{"formula": "rock-salt ZnO(001)", "case": "film thickness 8.5 Å", "xc": "DFT (PBEsol)", "calculated smallest direct gap [eV]": 2.208, "lab value": "bulk ZnO (wurtzite, P63mc): band gap 3.2 eV"}
{"formula": "B2 CsBr(110)", "case": "film thickness 15.0 Å", "xc": "HSE06@PBE", "calculated smallest direct gap [eV]": 5.063, "lab value": "bulk CsBr (Pm-3m): band gap 7.3 eV"}
{"formula": "orthorhombic PbCsBr₃(010)", "sg": "Pnma", "case": "film thickness 9.3 Å", "xc": "DFT (PBE)", "calculated smallest direct gap [eV]": 3.269}
{"formula": "SnZrS₄", "case": "(110)-oriented slab, approximately 8 Å thick, {100} in cubic notation, with tellurium replacing the outermost sulfur", "xc": "HSE06@PBE", "calculated smallest direct gap [eV]": 1.085}
{"formula": "Al₂CaSi₂(11-20)", "sg": "P-3m1", "case": "film thickness 8.3 Å", "xc": "DFT (PBEsol)", "calculated smallest direct gap [eV]": 0.820}
{"formula": "WZ GaAs(10-10)", "case": "film thickness 10.4 Å", "xc": "HSE06@PBE", "calculated smallest direct gap [eV]": 1.615, "lab value": "bulk GaAs (cubic, F-43m): band gap 1.42 eV (direct)"}
{"formula": "ZnCdSSe", "sg": "R3m", "xc": "DFT (PBEsol)", "calculated smallest direct gap [eV]": 1.065, "lab value": "Cd0.5Zn0.5S0.5Se0.5 (wurtzite, P63mc): band gap 2.43 eV (film, 300 K, optical transmission)"}
{"formula": "griceite (LiF)", "case": "(110) facet, film thickness 4.3 Å", "xc": "HSE06@PBE", "calculated smallest direct gap [eV]": 7.673, "lab value": "bulk LiF (Fm-3m): band gap 14.0 eV (approximate value)"}
{"formula": "PtSnS₄", "sg": "C2/m", "xc": "HSE06@PBE", "calculated smallest direct gap [eV]": 1.977}
{"formula": "ZnMg₂O₃(001)", "sg": "Immm", "case": "film thickness 13.5 Å", "xc": "DFT (PBEsol)", "calculated smallest direct gap [eV]": 1.445}
{"formula": "PbGeSSe(100)", "sg": "Pmn2₁", "case": "film thickness 6.1 Å", "xc": "DFT-LDA", "calculated smallest direct gap [eV]": 0.839}
{"formula": "SnPbS₂(010)", "sg": "Amm2", "case": "film thickness 4.1 Å", "xc": "HSE06@PBE", "remark": "doubtful", "calculated smallest direct gap [eV]": 2.057}